formula  symmetry  system  measured  method  remark  result
hexagonal Ti<sub>2</sub>ZrHf<sub>6</sub> (10-10)  P6/mmm  film thickness 4.2 Å  -  HSE06  -  density of states N(E) averaged over approximately E<sub>F</sub> ± 0.2 eV 0.911 states/eV per atom
ordered CdS0.2Se0.2Te0.6  Cm  -  -  r2SCAN+SOC  doubtful: it includes the strain energy of another functional's geometry  formation energy per atom -0.6 eV atom⁻¹
tetragonal AuPd<sub>2</sub>Hf  P4/mmm  neutral Hf on the Au site, 32-atom supercell, elemental reference states  -  MACE-MPA-0 (machine-learned potential)  -  formation energy E<sub>f</sub> 0.2 eV
monoclinic Sc<sub>3</sub>GeTe<sub>2</sub> (010)  C2/c  film thickness 18.1 Å  -  HSE06  doubtful: it includes the strain energy of another functional's geometry  surface energy γ 1.4 J m-2
beta-TaBiO<sub>4</sub>  -  substitutional C impurity at the O site (site 2 of 8), 3.12% C-doped  undoped TaBiO4 (P-1): band gap 3.06 eV (powder, UV-vis diffuse reflectance)  r2SCAN+rVV10  -  computed largest E<sub>g</sub> near the Fermi energy 1.409 eV; computed energy gap between occupied and unoccupied states 1.409 eV
hexagonal Ru<sub>2</sub>ZrBa<sub>3</sub>O<sub>9</sub>  P6<sub>3</sub>/mmc  neutral Ba vacancy (site 2 of 2), calculated in a cell of 30 atoms  -  PBEsol  -  density of states N(E) averaged over approximately E<sub>F</sub> ± 0.4 eV 0.504 states/eV per atom
trigonal Al<sub>3</sub>MoW<sub>2</sub>N<sub>6</sub>  P3m1  -  -  PBEsol  -  density of states N(E) averaged over approximately E<sub>F</sub> ± 0.4 eV 0.398 states/eV per atom; max. atomic spin moment m<sub>s</sub> 0.000 Bohr magnetons; electron spin polarization in an energy window around E<sub>F</sub> -0.61 %
Ta3Mo  P21/m  (010) surface, 6.9 Å film  -  r2SCAN+D3(BJ)+SOC  -  work function 4.8 eV
monoclinic Bi<sub>2</sub>CoHf<sub>4</sub>  C2/c  substitutional Ir impurity at the Co site, substitution level 1/4  -  r2SCAN+rVV10  -  density of states N(E) averaged over approximately E<sub>F</sub> ± 0.4 eV 0.656 states/eV per atom
monoclinic VNb<sub>3</sub>O<sub>10</sub>  Pm  -  -  MS1  doubtful: it includes the strain energy of another functional's geometry  formation energy per atom -2.6 eV atom⁻¹
HgZnSeTe  P3m1  neutral Zn vacancy (next to 3 Se and 1 Te), 32-atom cell  -  PBEsol  -  computed energy gap between occupied and unoccupied states 0.000 eV
CsCl-type CoTi  -  substitutional Li impurity at the Ti site, substitution level 1/16  -  r²SCAN  -  ΔE<sub>sub</sub> 1.2 eV
tetragonal W<sub>2</sub>NbTa  P4/mmm  -  -  PBEsol  -  min. optical phonon freq. at Γ (imag. as negative) 117.9 cm^-1
tetragonal Pd<sub>14</sub>MnMg  P4/mmm  neutral Pd vacancy (site 5 of 5), 32-atom supercell, elemental reference states  -  PET-OMat-S (machine-learned potential)  -  formation energy E<sub>f</sub> 1.3 eV
orthorhombic TiCaO<sub>3</sub>  Imma  -  TiCaO3 (orthorhombic perovskite, Pnma): band gap 3.5 eV  HSE06  -  computed largest E<sub>g</sub> near the Fermi energy 3.761 eV; computed energy gap between occupied and unoccupied states 3.761 eV
monoclinic Pt<sub>2</sub>Ir<sub>7</sub>La<sub>3</sub>  C2/m  substitutional Ce impurity at the La site (16-fold site), substitution level 1/9  -  PET-OMat-S (machine-learned potential)  -  ΔE<sub>sub</sub> -0.4 eV
orthorhombic InZr<sub>3</sub>N  Cmcm  substitutional P impurity at the N site, substitution level 1/6  -  r²SCAN  -  ΔE<sub>sub</sub> 1.4 eV
orthorhombic Ga<sub>4</sub>NAs<sub>3</sub>  Amm2  neutral As vacancy (site 2 of 2), 32-atom supercell, elemental reference states  -  SCAN+rVV10  doubtful: it includes the strain energy of another functional's geometry  formation energy E<sub>f</sub> 1.8 eV
tetragonal CuTiSb  I4/mmm  neutral Ti vacancy, 30-atom supercell, elemental reference states  -  r2SCAN+SOC  doubtful: it includes the strain energy of another functional's geometry  formation energy E<sub>f</sub> 0.5 eV
tetragonal Pt<sub>2</sub>MnSc  P4/mmm  neutral Mn on the Sc site, 32-atom supercell, elemental reference states  -  PBEsol  -  formation energy E<sub>f</sub> 2.4 eV
Ba2Ag3ZnAl4  P-4m2  neutral Ag-on-Al antisite (site 1 of 3), 40-atom cell  -  r²SCAN  -  density of states N(E) averaged over approximately E<sub>F</sub> ± 0.4 eV 0.564 states/eV per atom
tetragonal InCuPd<sub>2</sub>  I4/mmm  -  -  r²SCAN  -  formation energy per atom -0.4 eV atom⁻¹
AlAgZr  -  (001) surface slab, ~11 Å thick, indexed on the ordered crystal's axes, outermost Ag replaced by Au  -  HSE06  -  computed band-gap energy 0.0 eV
tetragonal Al<sub>3</sub>Pd<sub>2</sub>Nb (101)  P4/mmm  film thickness 8.5 Å  -  HSE06  -  density of states N(E) averaged over approximately E<sub>F</sub> ± 0.2 eV 0.413 states/eV per atom